cesium lutetium oxide (CsLuO2) (P63/mmc, #194) by r2SCAN → theoretical E_gap 2.98 eV
PtAlSn (F-43m) by PET-OMAD-S (machine-learned potential) (remark: without LO-TO splitting) → ω_max(Γ) 227 1/cm
MnFeCoSn intermetallic (Pmmm, #47) by PBEsol → lowest q = 0 optical phonon frequency ν_opt (minus sign if imaginary) 119.1 1/cm
Ca2AsI (R-3m) by PBEsol → mass density 3.927 g/cm^3, average nearest-neighbour interatomic distance 3.001 angstrom, lattice parameter a 4.330 angstrom, c-axis length 22.03 angstrom, average As-site bond length (6 nearest neighbors) 2.884 angstrom; vs observed: a = 4.397 Å
Mg3HfTi2Ir3Al3 (Imm2) by PBEsol → bulk elastic modulus 157 GPa
PbSc2GeO6 (R3) by HSE06 → theoretical minimum vertical band gap 3.605 eV
beta-gallium(III) selenide, biaxial ε_∥ = +3%, (010) plane by r2SCAN → lattice parameter a 6.925 angstrom, b 11.65 angstrom, c-axis length 6.894 angstrom, mass density 4.744 g/cm^3, average nearest-neighbour interatomic distance 2.395 angstrom, minimum first-shell coordination distance d_min of Se 2.347 angstrom; vs observed: Ga2Se3 (Cc): a = 6.661, b = 11.652, c = 6.649 Å (X-ray powder diffraction, on the paper's own axes)
lead lanthanum niobium oxide (Pb2LaNbO6) (I4/m, #87) by r2SCAN → m_e* 0.35 m₀
Ga4Te3Se (P3m1), at 3 GPa by PET-OMat-S+D3(BJ) (machine-learned potential) → average volume per atom 26.3 A^3/atom
SrF2 (P-62m) by r2SCAN (remark: without LO-TO splitting) → ω_max(Γ) 392 1/cm; vs observed: SrF2 (fluorite, Fm-3m): highest zone-centre phonon 383 cm⁻¹ (300 K)
zinc-blende ZnS, biaxial ε_∥ = +0.8%, (110) plane by PET-MAD-S 1.6 (machine-learned potential) → elastic strain energy 1.090 meV atom⁻¹, average of the two in-plane principal stresses (tension taken as positive) 1.120 GPa
antifluorite magnesium silicide, uniaxially strained by +2.4% along [001], zero transverse strain by r2SCAN+rVV10 → elastic strain energy 4.753 meV atom⁻¹, uniaxial normal stress (compression negative) 2.977 GPa
Ga5N4P (Imm2) by GFN1-xTB (tight binding) (remark: without LO-TO splitting) → ω_max(Γ) 470 1/cm
aluminum monoxycarbide (I-42d, #122), -2% uniaxial strain parallel to [100] by PBEsol → elastic strain energy 1.103 meV atom⁻¹, uniaxial normal stress (compression negative) -1.464 GPa
spinel zinc gallate, uniaxially strained by +3% along [110], zero transverse strain by GFN1-xTB (tight binding) (remark: without LO-TO splitting) → ω_max(Γ) 497 1/cm; vs observed: unstrained ZnGa2O4 (Fd-3m): highest zone-centre phonon 706 cm⁻¹ (powder, Raman)
barium strontium platinum germanide (BaSrPt2Ge6) (Amm2, #38) by r2SCAN → lowest q = 0 optical phonon frequency ν_opt (minus sign if imaginary) 82.27 1/cm